Simulation summary

DFT-PBEsol predicts that rhombohedral ordered MoS1.75Te0.25 [R3m] (remark: without LO-TO splitting) has a highest Γ-point phonon frequency of 441 cm⁻¹.
MACE-MPA-0 (machine-learned potential) predicts that monoclinic NiCu2SiO4 [P2/m] (+1.6% [001] uniaxial strain, lateral dimensions fixed) (remark: without LO-TO splitting) has a highest Γ-point phonon frequency of 688 cm⁻¹.
DFT-PBEsol predicts that orthorhombic ZrZn2O4 [Imma] (remark: without LO-TO splitting) has a highest Γ-point phonon frequency of 655 cm⁻¹.
DFT-PBEsol gives rhombohedral silver aluminum selenide [R-3m] (remark: without LO-TO splitting) a highest Γ-point phonon frequency of 372 cm⁻¹.
rVV10 predicts that trigonal ReVS3Se [P3m1] (with the lattice vectors of WReS3Se) (remark: doubtful: the cells may be in different spin or electronic states, so their differences needn't come from the stated change; without LO-TO splitting) has a highest Γ-point phonon frequency of 411 cm⁻¹.
PET-OMAD-S (machine-learned potential) gives D0a Cu3Ti (remark: without LO-TO splitting) a highest Γ-point phonon frequency of 268 cm⁻¹.
DFT-r2SCAN predicts that Sn3Ge3C2 [R3m] (remark: without LO-TO splitting) has a highest Γ-point phonon frequency of 676 cm⁻¹.
optB88-vdW predicts that Ca3AuN [Pm-3m] (-2.4% uniaxial strain along [001]) (remark: without LO-TO splitting) has a highest Γ-point phonon frequency of 403 cm⁻¹.
r2SCAN+D3(BJ) predicts that monoclinic silicon phosphide [C2/m] (uniaxial [010] strain of +3%) (remark: without LO-TO splitting) has a highest Γ-point phonon frequency of 550 cm⁻¹. When unstrained SiP (Cmc21) is measured, the highest zone-centre phonon is 554 cm⁻¹ (polarised Raman).
DFT-PBEsol predicts that hexagonal Ti2CSb [P6_3/mmc] (remark: without LO-TO splitting) has a highest Γ-point phonon frequency of 611 cm⁻¹.
DFT-r2SCAN gives β′-MoO3 [P21/c] (+2% biaxial strain in the (001) plane) (remark: without LO-TO splitting) a highest Γ-point phonon frequency of 1029 cm⁻¹. In experiments on unstrained MoO3 (alpha, orthorhombic layered, Pnma), the highest zone-centre phonon is 992 cm⁻¹ (300 K, micro-Raman).
DFT-HSE06 gives orthorhombic Al2In2NP3 [Amm2] (remark: without LO-TO splitting) a highest Γ-point phonon frequency of 591 cm⁻¹.
DFT-r2SCAN predicts that Ge2MgSe2Te [Immm] (remark: without LO-TO splitting) has a highest Γ-point phonon frequency of 243 cm⁻¹.
MACE-MPA-0 (machine-learned potential) gives tetragonal In4SbPBi2 [I-4] (+3% equibiaxial strain in (001)) (remark: without LO-TO splitting) a highest Γ-point phonon frequency of 262 cm⁻¹.
DFT-PBEsol gives orthorhombic Ni5Si [Cmmm] (remark: without LO-TO splitting) a highest Γ-point phonon frequency of 328 cm⁻¹.
PET-OMAD-S (machine-learned potential) predicts that SrY3Zn2 [P4/mmm] (remark: without LO-TO splitting) has a highest Γ-point phonon frequency of 145 cm⁻¹.
Stillinger-Weber (force field) predicts that rhombohedral ordered CdSe0.75Te0.25 [R3m] (remark: without LO-TO splitting) has a highest Γ-point phonon frequency of 252 cm⁻¹.
DFT-PBEsol gives perovskite lanthanum lutetium oxide (uniaxial [100] strain of -2%) (remark: without LO-TO splitting) a highest Γ-point phonon frequency of 638 cm⁻¹.
r2SCAN+D3(BJ)-ATM gives CsRbGeBr4 [I4mm] (-2% biaxial strain in the (110) plane) (remark: without LO-TO splitting) a highest Γ-point phonon frequency of 141 cm⁻¹.
DFT-PBEsol predicts that orthorhombic Pb5SnSi2 [Amm2] (remark: without LO-TO splitting) has a highest Γ-point phonon frequency of 283 cm⁻¹.
DFT-PBEsol gives LaCoNiAs2 [I-4m2] (remark: without LO-TO splitting) a highest Γ-point phonon frequency of 253 cm⁻¹.
r2SCAN+D3(BJ) predicts that 1T-niobium ditelluride [P-3m1] (at 1 GPa) (remark: without LO-TO splitting) has a highest Γ-point phonon frequency of 267 cm⁻¹. In the lab, NbTe2 (monoclinic distorted 1T, C2/m) at ambient pressure shows a highest zone-centre phonon of 254.1 cm⁻¹ (Raman spectroscopy).
PET-OMAD-S (machine-learned potential) gives GaAlS2Se [Cm] (+0.5% biaxial strain in the (100) plane) (remark: without LO-TO splitting) a highest Γ-point phonon frequency of 481 cm⁻¹.
vdW-DF3-opt2 gives L12 AgPt3 [Pm-3m] (+2.4% equibiaxial strain in (001)) (remark: without LO-TO splitting) a highest Γ-point phonon frequency of 199 cm⁻¹.